At the HSE06 level, a neutral P vacancy (site 1 of 6) in AlGaBP3 (P3m1) (48-atom host supercell) shows a calculated maximum gap around the Fermi energy of 0.256 eV, a calculated energy of the lowest unoccupied state relative to the highest occupied state of 0.256 eV, a total spin moment per cell of 1 μB and a highest spin moment of any atom of 0.351 μB. When Li2IrO3 (C2/m) is measured, the band gap is 0.34 eV (optical conductivity onset). At the HSE06 level, α-lithium iridate (C2/m) shows a calculated maximum gap around the Fermi energy of 1.923 eV and a calculated energy of the lowest unoccupied state relative to the highest occupied state of 1.477 eV. At the HISS level, Cu8Zn4Sn4TeS11Se4 (P1) shows a calculated maximum gap around the Fermi energy of 1.647 eV and a calculated energy of the lowest unoccupied state relative to the highest occupied state of 1.647 eV. According to HSE06, substitutional Sn on the In site (site 5 of 5) in Ga2In5P4As3 (Cm) (substituted fraction x = 1/10) has a calculated maximum gap around the Fermi energy of 0.802 eV and a calculated energy of the lowest unoccupied state relative to the highest occupied state of 0.000 eV. According to HSE06, substitutional Ba on the Rb site in Mo2LaRbO8 (P4/nnc) (substituted fraction x = 1/4) has a calculated maximum gap around the Fermi energy of 4.937 eV and a calculated energy of the lowest unoccupied state relative to the highest occupied state of 0.000 eV. According to r2SCAN+D3(BJ), a neutral P self-interstitial in ZnP2O4H4 (Pmma) (44-atom host supercell) has a calculated maximum gap around the Fermi energy of 1.937 eV and a calculated energy of the lowest unoccupied state relative to the highest occupied state of 1.789 eV. At the r2SCAN+D3(BJ) level, ordered Mg0.375Zn0.625O (Fmm2) shows a calculated maximum gap around the Fermi energy of 1.965 eV and a calculated energy of the lowest unoccupied state relative to the highest occupied state of 1.965 eV. According to HSE06, Zr2CuLaN4 (P21/m) has a calculated maximum gap around the Fermi energy of 0.910 eV and a calculated energy of the lowest unoccupied state relative to the highest occupied state of 0.910 eV.